{"formula": "KLi₂Cu₃As₂", "sg": "R3̄m, No. 166", "xc": "DFT (r2SCAN)", "bulk modulus [GPa]": 26}
{"formula": "Zr₂ZnN", "sg": "Cmcm, No. 63", "xc": "DFT (r2SCAN)", "volume [Å³/atom]": 15.6}
{"formula": "GdTaC2", "sg": "R-3m", "xc": "DFT (r2SCAN)", "shear strain at the peak stress [%]": 15, "ideal shear strength of the (001) planes along a [GPa]": 20.2}
{"formula": "Rb₂HgSnSe₄", "sg": "I4̄2m, No. 121", "xc": "hybrid DFT (HSE06)", "computed band gap [eV]": 2.41}
{"formula": "Zn₅Se₄S", "sg": "R3m, No. 160", "xc": "G0W0 from HSE06", "least direct gap by G0W0 from HSE06 [eV]": 3.00, "excess of the least direct gap over the band gap by G0W0 from HSE06 [eV]": 0.00, "expt.": "ZnS0.2Se0.8 (P63mc): band gap 2.84 eV (nanostructure, UV-vis absorption edge)"}
{"formula": "NaCu₃F₇", "sg": "C2/c, No. 15", "xc": "r2SCAN+U+rVV10", "largest atomic moment [μB]": 0.80, "magnetisation [T]": 0.00, "lead of parallel spins over the best other order [meV per magnetic atom]": -18}
{"formula": "Na₄B₂O₅", "sg": "C2/c, No. 15", "xc": "DFT (r2SCAN)", "shear modulus [GPa]": 29, "Young's modulus [GPa]": 74}
{"formula": "Sc₂OS₂", "sg": "C2/m, No. 12", "xc": "AFQMC on cohesion (with the RPA's size correction)", "cohesive energy by AFQMC [eV per atom]": 6.02, "share of the cohesive energy that comes from correlation [%]": 31}